Calculated properties

Crystal & Space group & System & Theory & Remark & Volume [Å³/atom] & lab value \\
\hline
W & #139 & - & PBEsol & - & 16.0 & W (Im-3m): volume 15.85 Å³/atom (298 K, diffraction) \\
ScNi4In & #216 & - & PBEsol & - & 13.1 & - \\
FeCu2 & #69 & - & PBEsol & not the ground state & 11.2 & - \\
YP5 & #11 & - & HSE06 & - & 20.1 & - \\
Al2NP & #160 & 8 GPa & TM & - & 13.9 & - \\
C6H6N2O2Te & P-1 & - & rVV10 & - & 11.4 & - \\
SrNiGa6 & P4/mmm & - & r2SCAN & - & 18.3 & - \\
CsScMnCl6 & #149 & - & PET-OMat-S (machine-learned potential) & - & 33.0 & - \\
SrCa2As2 & #164 & - & r2SCAN & - & 30.6 & - \\
Ba5Bi2OSe & #123 & - & HSE06 & - & 37.9 & - \\
Mo2Pt3 & #156 & 12 GPa & PET-OMat-S (machine-learned potential) & - & 14.9 & - \\
BaSrPt2Zn3 & #8 & - & PET-OMat-S (machine-learned potential) & - & 23.2 & - \\
AlZnSbO & #129 & - & PBEsol & - & 16.2 & - \\
Cu2ZnTiS2Se2 & #42 & - & PET-OMat-S (machine-learned potential) & - & 20.8 & - \\
Cd3ZnTe4 & #160 & - & HSE06 & - & 33.8 & - \\
rock salt YN & - & - & LDA & - & 14.1 & volume 14.65 Å³/atom (diffraction) \\
ZnCN2 & #194 & - & r2SCAN-L & - & 10.7 & ZnCN2 (I-42d): volume 13.16 Å³/atom (293 K, diffraction) \\
CoNi2Ga & #123 & - & LDA & - & 10.6 & - \\
chalcopyrite MgGeP2 & - & 4.5 GPa & OFR2 & - & 20.6 & - \\
Ta4IrCu3Al4 & #38 & 10 GPa & r2SCAN & - & 14.0 & - \\
PbHg3Se3Te & Pmm2 & - & PBEsol & - & 32.7 & - \\
Co6CuAu & #10 & - & EAM (force field) & - & 12.0 & - \\
Sc4Ir2Zn & #166 & - & N12 & - & 18.5 & - \\
Cs2NaLaBr2Cl4 & #139 & - & PBEsol & - & 34.2 & - \\
L12 NbCo3 & - & - & N12 & - & 11.6 & - \\
W5Al2C3 & #166 & 15 GPa & r2SCAN & - & 12.1 & - \\
BaTiIrGa & #216 & - & HSE06 & - & 19.2 & - \\
ScAgCd2 & #225 & - & SevenNet-l3i5 (machine-learned potential) & - & 20.3 & - \\
Ta5In3 & #65 & - & PBEsol & - & 18.6 & - \\
Mn2Fe5Co & #99 & - & MEAM (force field) & - & 11.7 & - \\
La3Cd2Sn2 & Immm & - & r2SCAN & - & 31.1 & - \\
ZrPt2S3Se3 & P3m1 & - & vdW-DF-C09 & - & 20.4 & - \\